RbCd4As3 in R-3m, +2% biaxial strain in the (0001) plane
functional: LDA
calculated energy gap: 0.00 eV

ScAlO₃ in Cm
functional: LDA
calculated energy gap: 2.97 eV

SnSSe, atomically thin sheet
functional: HSE06@PBE
calculated energy gap: 0.75 eV

ordered Zr₀.₂₅Ti₀.₇₅O₂ in C222, -1.5% [001] uniaxial strain
functional: PBEsol
calculated energy gap: 2.28 eV

LaCrGe₃ in P6₃/mmc, ε = +3% along [11-20], all other strain components zero
functional: PBE
calculated energy gap: 0.00 eV
measured: unstrained LaCrGe3 (hexagonal, P63/mmc): band gap 0 eV (metallic, no gap)

Ga₃P₂As in P3m1, +1.6% (0001) biaxial strain, out-of-plane dimension fixed
functional: HSE06@PBE
calculated energy gap: 1.82 eV

Sc₂GeSiO₇ in Cm, +2.4% (010) biaxial strain, out-of-plane dimension fixed
functional: r2SCAN+rVV10
calculated energy gap: 4.67 eV

Ga₃PAsSb in Imm2, lattice fixed to that of In₃PAsSb
functional: B3LYP
remark: doubtful: the run may have ended in a false, metastable or unconverged electronic or spin state
calculated energy gap: 0.33 eV